Calculated properties

## NiAs-type magnesium telluride, +1% biaxial strain in the (0001) plane
PET-MAD-S 1.6 (machine-learned potential) results
atomic volume: 26.7 A^3/atom
lab value: unstrained MgTe (P63mc): volume 33.00 Å³/atom (diffraction)

## hexagonal Li$_{5}$Pd intermetallic [P$\bar{6}$2m]
PBEsol results
formation enthalpy: -0.16 eV per atom

## orthorhombic TiIr intermetallic [Pnma]
PET-OMat-S (machine-learned potential) results
atomic volume: 15.4 A^3/atom
lab value: TiIr (P4/mmm): volume 15.21 Å³/atom (diffraction)

## YScIn2N4 [R3m], -3% uniaxial strain along [0001], other dimensions held
HSE06 results
calculated lowest direct bandgap: 2.692 eV

## tetragonal titanium hafnium carbide Ti$_{4}$HfC$_{4}$ [I4/m]
r2SCAN results
atomic volume: 11.8 A^3/atom

## trigonal AsGaN$_{2}$Sb$_{2}$ [P3m1]
PBEsol results
VRH shear modulus G: 26.45 GPa
polycrystalline Young's modulus (Hill): 71.48 GPa
C11: 130.8 GPa
C12: 106.3 GPa
C13: 34.78 GPa

## Ti2AlC MAX phase [P63/mmc]
LDA results
atomic volume: 13.3 A^3/atom

## Ga3Al3B2Sb8 [R3m]
PBEsol results
VRH shear modulus G: 32.93 GPa
polycrystalline Young's modulus (Hill): 83.34 GPa
C11: 102.9 GPa
C12: 36.76 GPa
C13: 31.53 GPa
C33: 128.7 GPa